Gd3AlO (P-4m2) (at 3 GPa) was studied in GGA-PBEsol, where its volume equals 20.4 Å³ per atom.
Ir7Al3 (C2/m) (+2% biaxial strain in the (010) plane) was studied in PET-OMat-S (machine-learned potential), where its volume equals 14.5 Å³ per atom.
Experimentally, Bi2WO6 (Pca21) has a volume of 13.55 Å³/atom (diffraction). Bi2WO6 (BWO) (Aea2) was studied in r²SCAN, where its volume equals 14.0 Å³ per atom.
CoFeAs (F-43m) was studied in WC, where its volume equals 13.0 Å³ per atom.